With TPSS, we obtain for rhombohedral perovskite lanthanum aluminum oxide (+3% biaxial strain parallel to (112̄0)) a theoretical band gap of 3.42 eV. When unstrained LaAlO3 (R-3c) is measured, the band gap is 5.6 eV (single crystal, optical measurement).

With hybrid DFT (HSE06), we obtain for PbCdS₂ (R3̄m) a theoretical band gap of 1.43 eV.